First-principles data

[TPSS] HfTiO4 in P21212, (010) surface, 7.6 Å film: ionisation energy = 6.48 eV
[DFT (PBEsol)] CdZn3O4 in P3m1, (11-20) surface, 6.6 Å film: ionisation energy = 5.97 eV
[r2SCAN+D3(BJ)-ATM] (010)-oriented YScInN₃ surface in Imm2, orthorhombic, 7.1 Å thin film: ionisation energy = 3.93 eV
[PBE+D3(BJ)] Sn2GeSe6 in C2/m, sheet, 3 layers: ionisation energy = 5.76 eV
[DFT (PBEsol)] wurtzite ZnO in P63mc, (10-10) surface, 5.7 Å film: ionisation energy = 5.90 eV; vs experimental value: ionisation energy 8 eV ((10-10) face)
[DFT (PBE)] (112̄0)-oriented Sn₂GeSi surface in R3m, rhombohedral, H-terminated 4.3 Å slab: ionisation energy = 4.97 eV
[DFT-LDA] (112̄0)-oriented Cd₂SeTe surface in P3m1, trigonal, 6.7 Å thin film: ionisation energy = 5.80 eV
[HSE06@PBE] BaLa₂HfO₆, slab cut parallel to the (001) plane, with a thickness of about 9 Å, orientation given in the ordered crystal's own axes: ionisation energy = 5.07 eV
[DFT (r2SCAN)] GeBiSbTe₄ in R3m, rhombohedral, freestanding sheet, 1L (remark: doubtful): ionisation energy = 5.34 eV
[hybrid DFT (HSE06)] GeSb₂Se₂Te₂ in R3m, rhombohedral, freestanding sheet, 1L (remark: doubtful): ionisation energy = 4.60 eV
[PBE+D3(BJ)] monoclinic InSe in C2/m, monoclinic, freestanding sheet, 1L: ionisation energy = 5.44 eV
[DFT (PBEsol)] Lu2O3 in P-3m1, (0001) surface, 5.6 Å film: ionisation energy = 6.71 eV